DFT results

## NaAgZnSiTe4 (I-4)
r2SCAN results
E_f: -0.42 eV atom⁻¹

## Ti6In2O (Fm-3m)
PBEsol results
E_f: -0.81 eV atom⁻¹

## Pd3Ag (Cmmm)
RPA@r2SCAN results
E_f: -0.04 eV atom⁻¹

## Nb2CuC (R-3m)
RPA@r2SCAN results
E_f: -0.27 eV atom⁻¹

## Ti2Pd2Au2InAl (P-4m2)
optB88-vdW results
remark: doubtful: it includes the strain energy of another functional's geometry
E_f: -0.53 eV atom⁻¹

## Sr2Ca2Bi2S (I4/mmm)
rev-vdW-DF2 results
E_f: -1.32 eV atom⁻¹

## MgCu2SnSe4 (P-42m)
LDA results
E_f: -0.49 eV atom⁻¹

## Pd2Cd5Au (Cmmm)
r2SCAN+SOC results
E_f: -0.28 eV atom⁻¹

## HfSn2C3 (P3m1)
HSE06 results
E_f: 0.42 eV atom⁻¹

## Li3TaO4 (I-42m)
AM05 results
E_f: -2.57 eV atom⁻¹

## Ni2CuAl (Pmmm)
HSE06 results
remark: doubtful: it includes the strain energy of another functional's geometry
E_f: -0.37 eV atom⁻¹
experimental value: Ni2CuAl (alloy, Pm-3m): formation enthalpy = -155.6 kJ/mol (high-temperature direct reaction calorimetry)

## ZnBeSe2 (I-42d)
PET-MAD-S 1.6+D3(BJ) (machine-learned potential) results
E_f: -0.90 eV atom⁻¹

## RbAgTe (P63/mmc)
PET-OMat-S+D3(BJ) (machine-learned potential) results
E_f: -0.60 eV atom⁻¹

## SrPt3Al2 (P6/mmm)
PBEsol results
E_f: -1.01 eV atom⁻¹

## AgPdIn2Bi2 (F222)
r2SCAN+SOC results
E_f: -0.06 eV atom⁻¹

## Sc3InS (Pm-3m)
r2SCAN results
E_f: -1.06 eV atom⁻¹

## Ta2TiWC2 (P3m1)
MS-B86bl results
E_f: -0.51 eV atom⁻¹

## Pb4CdTe3Se2 (C2/m)
LDA results
E_f: -0.38 eV atom⁻¹

## Pd5SnSi (P4/mmm)
vdW-DF results
E_f: -0.49 eV atom⁻¹

## half-Heusler ScAuSn (F-43m)
HSE06 results
remark: doubtful: it includes the strain energy of another functional's geometry
E_f: -0.85 eV atom⁻¹

## Zr6PtPd (Pm-3)
TM results
E_f: -0.40 eV atom⁻¹

## Al7As5Sb2 (R3m)
HSE06 results
E_f: -0.50 eV atom⁻¹

## SrRuIrO6 (P312)
SevenNet-l3i5 (machine-learned potential) results
E_f: -1.36 eV atom⁻¹

## Ti2Zn2Sn (Cmmm)
r2SCAN results
E_f: -0.26 eV atom⁻¹